With rev-vdW-DF2, we obtain for RuO<sub>4</sub> [C2/c] (uniaxially strained by +0.75% along [100]) a volume of 15 Å³ per atom. Calculations on Ni<sub>5</sub>IrGe<sub>3</sub> [Amm2] with DFT (PBEsol) yield a volume of 12 Å³ per atom. With DFT (PBEsol), we obtain for SrMg<sub>4</sub>O<sub>5</sub> [C2/m] a volume of 11 Å³ per atom. With r2SCAN meta-GGA, we obtain for Cs2AgAuCl5F [Fmm2] a volume of 28 Å³ per atom. With r2SCAN meta-GGA, we obtain for Ga<sub>2</sub>Al<sub>3</sub>AsSb<sub>4</sub> [Cm] (uniaxially strained by -1% along [010]) a volume of 28 Å³ per atom. When Ca2NiN2 (I4/mmm) is measured, the volume is 15.56 Å³/atom (297 K, diffraction). With HISS, we obtain for Ca<sub>2</sub>NiN<sub>2</sub> [C2/m] a volume of 15 Å³ per atom. Calculations on Cu3AuS2 [R32] with r2SCAN meta-GGA yield a volume of 19 Å³ per atom. Calculations on Ru<sub>3</sub>Te<sub>2</sub> [R32] with mBEEF yield a volume of 19 Å³ per atom. As measured, unstrained CoIn2 (Fddd) has a volume of 18.46 Å³/atom (diffraction). With MACE-MPA-0 (machine-learned potential), we obtain for CoIn2 [Fddd] (-0.75% uniaxial strain along [001]) a volume of 18 Å³ per atom. Calculations on Cu7Au [P-6m2] with SevenNet-l3i5 (machine-learned potential) yield a volume of 13 Å³ per atom. Calculations on Au<sub>2</sub>MnGeSe<sub>4</sub> [I-42m] with DFT (PBEsol) yield a volume of 24 Å³ per atom. When Ru (P63/mmc) is measured, the volume is 13.57 Å³/atom (diffraction). With DFT (PBEsol), we obtain for Ru [Im-3m] a volume of 14 Å³ per atom. Calculations on CoPd<sub>2</sub> [Immm] ((001)-plane biaxial strain: +0.75%) with SevenNet-0 (machine-learned potential) yield a volume of 14 Å³ per atom. Experimentally, unstrained La2O2S (P-3m1) has a volume of 19.70 Å³/atom (diffraction). With r2SCAN meta-GGA, we obtain for hexagonal La2O2S [P-3m1] (+1.5% biaxial strain in the (0001) plane) a volume of 20 Å³ per atom. Calculations on CaCu<sub>2</sub>In [R-3m] with OFR2 yield a volume of 21 Å³ per atom. Measurements on unstrained Sb2AsS2 (C2/m) find a volume of 24.04 Å³/atom (diffraction). With rVV10, we obtain for Sb<sub>2</sub>AsS<sub>2</sub> [C2/m] ((001)-plane biaxial strain: +1.5%) a volume of 26 Å³ per atom. Calculations on CSe<sub>2</sub> [P4<sub>2</sub>/mnm] (under 2 GPa) with PET-MAD-S 1.6+D3(BJ) (machine-learned potential) yield a volume of 25 Å³ per atom. When C8H26Ga2N4 (P-1) is measured, the volume is 9.65 Å³/atom (213 K, diffraction). Calculations on C8H26Ga2N4 [P-1] with HSE06+D3 yield a volume of 8 Å³ per atom. With DFT (PBEsol), we obtain for MgGa<sub>6</sub>Al [P4/mmm] a volume of 18 Å³ per atom. With PET-OMat-S+D3(BJ) (machine-learned potential), we obtain for CsAlAsH [P3m1] ((0001)-plane biaxial strain: +1.6%) a volume of 25 Å³ per atom. Calculations on HfSn<sub>2</sub>S<sub>2</sub>Se<sub>4</sub> [Cm] (uniaxially strained by +0.8% along [010]) with r2SCAN+D3(BJ) yield a volume of 25 Å³ per atom. Calculations on F [Cmce] (under 2 GPa) with HSE06+D3 yield a volume of 13 Å³ per atom. Calculations on Ta<sub>8</sub>SeS<sub>3</sub> [I4mm] (under 6 GPa) with BEEF-vdW yield a volume of 17 Å³ per atom. With r2SCAN meta-GGA, we obtain for ScB<sub>3</sub>N<sub>4</sub> [P-43m] a volume of 8 Å³ per atom.